Crystal & Space group & System & Functional & Remark & Result & experiment \\
\hline
V2SeS & #44 & - & PET-MAD-S 1.6 (machine-learned potential) & - & bulk modulus 147 GPa & - \\
MnSe & #166 & under biaxial strain of -1.5% in the (0001) plane & PBEsol & - & lattice constant a 3.698 Å; lattice constant c 9.275 Å; density 6.074 g/cm³; mean distance to the nearest neighbour 2.636 Å; shortest distance from Se to its first shell of neighbours 2.636 Å; longest distance from Se to its first shell of neighbours 2.636 Å & unstrained MnSe (Fm-3m): density = 5.59 g/cm³ \\
24R-SiC & R3m & +1.5% uniaxial strain along [0001] & Tersoff (force field) & - & volume 9.9 Å³ per atom & unstrained SiC (24-layer polytype, R3m): volume = 10.37 Å³/atom (diffraction) \\
LiNbSO & #25 & uniaxially strained by -2.4% along [100] & MACE-MPA-0 (machine-learned potential) & - & volume 15.8 Å³ per atom & - \\
Si6CGe5 & P3m1 & - & PBE & - & density of states within about 0.4 eV of the Fermi level 0.080 states/eV per atom & - \\
TlInN2 & #156 & under biaxial strain of +1% in the (10-10) plane & PBE & - & energy relative to the unstrained cell 1.810 meV/atom; mean in-plane stress, positive in tension 1.633 GPa & - \\
Al3AsSb2 & #156 & under biaxial strain of -1.5% in the (11-20) plane & PBE & - & lowest optical phonon at the zone centre (negative if imaginary) 44.62 cm⁻¹ & - \\
WS2 & - & sheet & PBEsol & - & electron affinity 3.80 eV & - \\
LaNbO4 & P-4m2 & on the lattice of YNbO4 & PBE & - & hole mass (harmonic mean over directions) 1.263 m_e & - \\
HfZrMo4 & F-43m & at 5 GPa & PBEsol & - & lowest optical phonon at the zone centre (negative if imaginary) 144.4 cm⁻¹ & - \\
VSi & #216 & - & PBE & - & density of states within about 0.2 eV of the Fermi level 1.346 states/eV per atom; mean Fermi velocity 1.946 10⁵ m/s; largest spin moment on one atom 0.570 μB; energy relative to the Cmmm structure 1328 meV/atom & - \\
CuH4CoO4 & #2 & - & optB86b-vdW & - & largest spin moment on one atom 2.678 μB & - \\
4H-ZnSe & - & - & PBE & without LO-TO splitting & top optical phonon 226 cm⁻¹ & ZnSe (zinc blende, F-43m): highest zone-centre phonon = 205 cm⁻¹ (powder, 300 K, Raman scattering) \\
LiBr & #194 & - & RPBE+D3 & - & static permittivity 17.4 & LiBr (Fm-3m): static permittivity = 13.23 (290 K) \\
KBiS2 & R-3m & - & GLLB-SC & - & calculated band gap 2.84 eV & band gap = 1.55 eV (powder, diffuse reflectance) \\
chalcopyrite AgAlSe2 & I-42d & -4.5% biaxial strain in the (100) plane, other dimensions held & PBE0@PBE & - & calculated band gap 3.09 eV & unstrained AgAlSe2 (I-42d): band gap = 2.55 eV \\
Zn2SSe & #115 & under biaxial strain of +1.6% in the (110) plane & revPBE+D3 & - & volume 21.0 Å³ per atom & - \\
Cd2Mn2SeTe3 & #8 & +4.5% biaxial strain in (001), no Poisson relaxation & PBEsol & - & mean distance to the nearest neighbour 2.704 Å; shortest distance from Cd to its first shell of neighbours 2.708 Å; longest distance from Cd to its first shell of neighbours 2.898 Å & - \\
SnO2 & #12 & - & HSE06 & - & calculated band gap 2.42 eV & SnO2 (P42/mnm): band gap = 3.6 eV (n-type) \\
dolomite-type MgCdC2O6 & R-3 & -1% biaxial strain in the (0001) plane & PET-MAD-S 1.6 (machine-learned potential) & - & volume 10.2 Å³ per atom & unstrained MgCdC2O6 (R-3): volume = 10.30 Å³/atom (diffraction) \\
BaCaZr2O6 & Imm2 & -2.25% uniaxial strain along [100], other dimensions held & PET-OMat-S (machine-learned potential) & - & energy relative to the unstrained cell 6.010 meV/atom; uniaxial stress, positive in tension -6.098 GPa & - \\
Zn3SSeTe & P3m1 & - & Stillinger-Weber (force field) & - & bulk modulus 93 GPa & - \\
Cd4SSe2Te & #25 & uniaxially strained by +2% along [010], zero transverse strain & revPBE & - & calculated band gap 0.57 eV & - \\
pyrochlore Cd2Sb2O7 & - & - & PBE & doubtful: it includes the strain energy of another functional's geometry & energy of formation -1.34 eV per atom & - \\